LaSn2Sb [P4/mmm]; MACE-MPA-0 (machine-learned potential); VRH shear modulus G: 18.54 GPa; modulus of elasticity (Hill average): 50.05 GPa; C11: 79.08 GPa; C12: 52.92 GPa; C13: 44.97 GPa; C33: 63.22 GPa
CsNaCdO2 [C2/m]; N12 (remark: doubtful); directional harmonic mean hole mass ⟨1/m_h*⟩⁻¹: 2.790 mₑ
GeSi5 [P3m1], -2.25% biaxial strain in the (0001) plane; PBEsol on HSE06 bands + spin-orbit coupling (remark: doubtful); 300 K electron mobility averaged over x, y and z: 648.9 cm2/V·s; mean mobility of electrons parallel to the strained plane at T = 300 K: 516.8 cm2/V·s; out-of-plane electron mobility at 300 K under in-plane strain: 913.0 cm2/V·s
CdGeAsSb [Cc], on the lattice of CdSnAsSb; SevenNet-0 (machine-learned potential); lowest zone-centre optic mode frequency (negative when imaginary): 33.07 1/cm
trigonal magnesium antimonide, +0.5% uniaxial strain along [0001]; PBEsol; lowest zone-centre optic mode frequency (negative when imaginary): 74.96 1/cm; mean κ_lat (T = 300 K): 1.688 W/(m K); basal-plane (⊥ c) lattice thermal conductivity at T = 300 K: 1.566 W/(m K); mean phonon thermal conductivity κ_ph at 300 K, excluding phonon-isotope scattering: 1.697 W/(m K); vs measured: unstrained Mg3Sb2 (P-3m1): thermal conductivity 1.4 W/(m K) (300 K), thermal conductivity 1.55 W/(m K) (single crystal, in the basal plane, steady state below 300 K)
CAsO3 [R-3m]; HSE06+D3 (remark: without LO-TO splitting); highest optical phonon frequency at Γ: 1587 1/cm
WTiSi2C4 [P3m1]; PBEsol (remark: doubtful: the average over energy may be far from the value at the Fermi level itself, and can even change the other way); density of states N(E) averaged over approximately E_F ± 0.2 eV: 0.292 states/eV per atom
Ti3Zn2Cd [Cmmm]; HSE06; magnetic moment: 0.53 μB/atom
Ca4Sn2SeO7 [Pm]; PBEsol; E_f: -2.32 eV/atom
TiMoTaSe6 [P3m1]; optB88-vdW (remark: doubtful: it includes the strain energy of another functional's geometry); E_f: -0.78 eV/atom
ordered AlP0.5Sb0.5 [P-4m2], +2% biaxial strain in the (110) plane; optPBE-vdW; total energy per atom referenced to zero strain: 5.919 meV per atom; average in-plane stress (tensile positive): 1.852 GPa
RbCsMgBrCl3 [I4mm]; HSE06; lowest zone-centre optic mode frequency (negative when imaginary): 46.08 1/cm
NaLi2AuI4 [I-42m]; DD-RSH-CAM; calculated smallest direct gap: 4.762 eV
K2NaZnF6 [I4/m]; PET-MAD-S 1.6 (machine-learned potential) (remark: doubtful); C44: 19.35 GPa; ν (Hill average): 0.288; polycrystalline P-wave velocity: 4.912 km s⁻¹; transverse elastic wave velocity in the polycrystal: 2.679 km s⁻¹; elastic-constant Debye temperature T_D: 369.8 K
Hf4Mn [I4/m]; r2SCAN+rVV10; density of states N(E) averaged over approximately E_F ± 0.2 eV: 0.841 states/eV per atom
Hf2TiMnAl3 [P6mm]; optB86b-vdW; magnetic moment: 0.16 μB/atom